Calculated properties

When La6ZnInC2 (P4/mmm) is calculated with r²SCAN, the computed band gap is 0.00 eV.
Measurements on MgGeO3 (Pbca) at ambient pressure find an optical gap of 5.68 eV (polycrystal, 295 K, diffuse reflectance). We ran PBEsol on ilmenite-type MgGeO3 (R-3) (at 6 GPa) and found that its computed band gap is 4.22 eV.
We ran PBE0@PBE on Mg2ZnO3 (I4/mmm) (-0.8% uniaxial strain along [100]) and found that its computed band gap is 5.05 eV.
When ordered PtS0.5Se1.5 (P2/m) is calculated with PBE+D3(BJ), the computed band gap is 0.00 eV.